Computed values

Within HSE06, Mg3ZnGe4As8 in P1, No. 1 is found to have a cell volume per atom of 24.3 Å3/atom.
Within r2SCAN, OsSi4As4 in P1 is found to have a heat of formation of -0.20 eV per atom.
Experiment gives unstrained Zr3N4 (I-43d) a volume of 10.94 Å³/atom (diffraction). Th3P4-type Zr3N4 ((110)-plane biaxial strain: -0.5%) was studied in r²SCAN+D3(BJ), where its cell volume per atom equals 10.9 Å3/atom.
RhCu in Pm-3m was studied in HSE06, where its computed bandgap energy equals 0.00 eV.
BaAuIn3 in I4mm, No. 107 was studied in HISS, where its softest optical mode frequency at q = 0 (negative if unstable) equals 50.13 cm-1.
Within HSE06, CaCuP in P6_3/mmc, No. 194 (remark: doubtful) is found to have a computed E_g (direct) of 1.375 eV.
Within MACE-MPA-0 (machine-learned potential), In2Ga3N3As2 in R3m, No. 160 is found to have a softest optical mode frequency at q = 0 (negative if unstable) of 27.12 cm-1.
Within PET-MAD-S 1.6 (machine-learned potential), CdHg3Zn2Se6 in P3m1 is found to have a heat of formation of -0.52 eV per atom.
Within HSE06, AlB2-type ZrB2 ((10-10)-plane biaxial strain: +1%) is found to have a softest optical mode frequency at q = 0 (negative if unstable) of 452.3 cm-1.
Within r2SCAN, KTl2InBr4 in P2/m, No. 10 (biaxially strained by -2.4% in the (100) plane, cell otherwise fixed) is found to have an average nearest-neighbor distance of 3.254 angstrom, a d_min(Br–first shell) of 3.234 angstrom and a d_max from Br to its first coordination shell of 3.312 angstrom.
K2Li2SeTe in P4mm, No. 99 was studied in PBEsol, where its elastic stiffness c13 equals 15.85 GPa, its elastic stiffness c33 equals 36.07 GPa, its elastic stiffness c44 equals 12.23 GPa, its ν (Hill average) equals 0.246, its longitudinal sound speed in the polycrystalline material equals 3.690 km s⁻¹ and its transverse acoustic velocity v_T in polycrystalline form equals 2.143 km s⁻¹.
Within PBEsol, PtNi3O6 in R3, No. 146 is found to have a total magnetic moment per atom of 0.00 Bohr magnetons per atom.
Hg3Sn2Se2Te3 in R3m, No. 160 was studied in r2SCAN (remark: without LO-TO splitting), where its ω_max(Γ) equals 148 cm-1.
Within MACE-MPA-0 (machine-learned potential), Sr2PdPtBi2 in Pc is found to have a K_0 of 45 GPa.
La3BiS3 in C2/m, No. 12 was studied in PBEsol, where its effective mass of electrons equals 0.43 m_0.
Within PBEsol, CuYTe2 in R3m, No. 160 (lattice fixed to that of CuInTe2) is found to have a softest optical mode frequency at q = 0 (negative if unstable) of 18.09 cm-1.
Within PET-OMat-S (machine-learned potential), Cs3VO2S2 in Imm2, No. 44 is found to have a softest optical mode frequency at q = 0 (negative if unstable) of 37.39 cm-1.
When unstrained ZrRh3 (Pm-3m) is measured, the volume is 15.06 Å³/atom (diffraction). L12 ZrRh3 ((111)-plane biaxial strain: +2.4%) was studied in HSE03, where its cell volume per atom equals 15.5 Å3/atom.
Within r2SCAN, Nb3VPt6Zn2 in I4mm, No. 107 is found to have a heat of formation of -0.68 eV per atom.
Within r2SCAN, CsKRbIrH6 in F-43m is found to have an average electronic part of the relative permittivity of 3.275, a zero-frequency electronic refractive index (directional average) of 1.810 and a Δn (n_e − n_o) of 0.000.
LaYIn2S6 in Pmn21 was studied in PBEsol, where its average electronic part of the relative permittivity equals 8.660 and its zero-frequency electronic refractive index (directional average) equals 2.943.
Ga3PAsSb in Cm was studied in r2SCAN, where its cell volume per atom equals 23.9 Å3/atom.
Ca4Al3GaO10 in C2/m, No. 12 was studied in HSE06, where its heat of formation equals -2.93 eV per atom.
Mo2S3Se in Imm2, No. 44 was studied in optB88-vdW (remark: doubtful: it includes the strain energy of another functional's geometry), where its heat of formation equals -0.81 eV per atom.